Q: What does GGA-PBE give for NiCu2Al in P2/m (+1% biaxial strain in the (001) plane)?
A: The V/N is 12.3 Å^3/atom.

Task: estimate the rigid-ion Morse (force field) result for ZnMgO2 in No. 166 (+1% uniaxial strain along [1-100]).
Answer: V/N 9.3 Å^3/atom

Experiment gives TiS (R-3m) a volume of 14.86 Å³/atom (diffraction).
Task: estimate the PET-OMat-S (machine-learned potential) result for TiS in No. 187.
Answer: V/N 14.9 Å^3/atom

Task: estimate the r²SCAN+SOC result for BiCs3 in No. 225 (at 2 GPa).
Answer: V/N 44.7 Å^3/atom